Crystal; Space group; Method; Result; measured
LiNiFe4O8; R3m; r²SCAN+U; volume per atom 10.2 Å^3/atom; -
MnTl2O4; Fd-3m; r²SCAN+U; "calculated density 8.67 g/cm³; Fermi-level density of states 0.01 per eV per atom"; -
InAuCs2; Cmcm; r2SCAN meta-GGA; "calculated density 5.12 g/cm³; cohesive energy E_c 2.02 eV atom⁻¹; Fermi-level density of states 0.87 per eV per atom"; -
HgSO4; C2; r²SCANh; volume per atom 15.5 Å^3/atom; HgSO4 (Pmn21): volume = 12.59 Å³/atom (diffraction)